Calculated properties

ordered PbTi$_{0.5}$Hf$_{0.5}$O$_{3}$ [P4/mmm] by PBE => ΔH$_{f}$ -2.4 eV per atom
γ-silicon nitride by PBEsol => arithmetic mean of the Voigt and Reuss shear moduli 254.7 GPa, Hill Young's modulus E$_{H}$ 599.3 GPa, relative energy vs. the P63/m polymorph 78.21 meV per atom; vs experiment: shear modulus 148 GPa (γ, spinel, nanoindentation), Young's modulus 583.8 GPa (cubic spinel (gamma), ceramic, Brillouin scattering)
Ba2OsGaO6 [Fm-3m] by LAK (remark: not the ground state; doubtful: a missing or small moment may come from starting with too little spin, or none) => ΔH$_{f}$ -2.2 eV per atom
PtNiSi$_{2}$ [Pmn2$_{1}$], -0.75% [010] uniaxial strain by PBE => DOS within ~0.2 eV of E$_{F}$ 0.271 states/eV per atom